First-principles data

Task: estimate the PBEsol result for ordered Si₀.₅Ge₀.₂₅Sn₀.₂₅ (P3m1) (at 0.5 GPa).
Answer: volume 24 Å³/atom

Q: What does r2SCAN give for Ba₄Se₂STe (Pmmm)?
A: The volume is 38 Å³/atom.

Task: estimate the PBEsol result for SiGe₅O₁₂ (P1).
Answer: volume 13 Å³/atom

Q: What does SevenNet-l3i5 (machine-learned potential) give for MnFe2Ga (Fm-3m) (remark: not the ground state)?
A: The volume is 12 Å³/atom.

Q: What does HSE06 give for ordered Mg₀.₂Cd₀.₈Te (I4̄m2) (-3% biaxial strain in the (001) plane)?
A: The volume is 34 Å³/atom.

Q: What does LDA give for Ba₂BN₂H (R3̄m)?
A: The volume is 21 Å³/atom.

Q: What does r2SCAN give for Ca₂Os₂SiGeC (Cm)?
A: The volume is 18 Å³/atom.

Task: estimate the r2SCAN result for Ga₂NAs (R3m) (at 12 GPa).
Answer: volume 15 Å³/atom

Task: estimate the LDA result for Sb2Al3P5 (I-4m2) (at 3 GPa).
Answer: volume 22 Å³/atom

Task: estimate the PBEsol+U result for cubic Cu₃N.
Answer: volume 13 Å³/atom
In experiments on it, the volume is 13.87 Å³/atom (diffraction).

Q: What does r²SCAN+D3(BJ) give for La₂HfN (Immm)?
A: The volume is 25 Å³/atom.

Q: What does AM05 give for InGa₃P₃Sb (P3m1) (+1.6% biaxial strain in the (11-20) plane)?
A: The volume is 24 Å³/atom.

Q: What does r²SCAN+D3(BJ)-ATM give for TiZrS3Se (Cm)?
A: The volume is 22 Å³/atom.

Task: estimate the r2SCAN result for Ca₂TeF₂ (Fmmm).
Answer: volume 20 Å³/atom

Q: What does PBEsol give for KCaI₂Br (P1) (+2% biaxial strain in the (001) plane)?
A: The volume is 41 Å³/atom.

Task: estimate the LAK result for InVO₄ (F4̄3m).
Answer: volume 27 Å³/atom
As measured, InVO4 (Cmcm) has a volume of 13.53 Å³/atom (diffraction).

Task: estimate the PBEsol result for ordered Sn₀.₂₅Si₀.₇₅O₂ (Immm).
Answer: volume 9 Å³/atom

Task: estimate the TM result for ordered Hf₀.₅Zr₀.₅Co₂ (F4̄3m).
Answer: volume 13 Å³/atom

Q: What does PET-OMat-S (machine-learned potential) give for TiRhCu (C2/c)?
A: The volume is 14 Å³/atom.

Q: What does PBEsol give for La3InS6 (R3)?
A: The volume is 27 Å³/atom.
Measurements on La3InS6 (P21212) find a volume of 24.05 Å³/atom (diffraction).

Task: estimate the PBEsol result for L21 TiCo₂Ga (+4.5% biaxial strain in the (001) plane).
Answer: volume 12 Å³/atom
In the lab, unstrained TiCo2Ga (Fm-3m) shows a volume of 12.47 Å³/atom (diffraction).

Task: estimate the HSE06 result for Au₂In₂SnSb (P4̄m2).
Answer: volume 25 Å³/atom

Task: estimate the vdW-DF2 result for CdHg₃S₂Te₂ (R3m).
Answer: volume 35 Å³/atom

Q: What does AM05 give for Ta3MoN4 (P-6m2)?
A: The volume is 10 Å³/atom.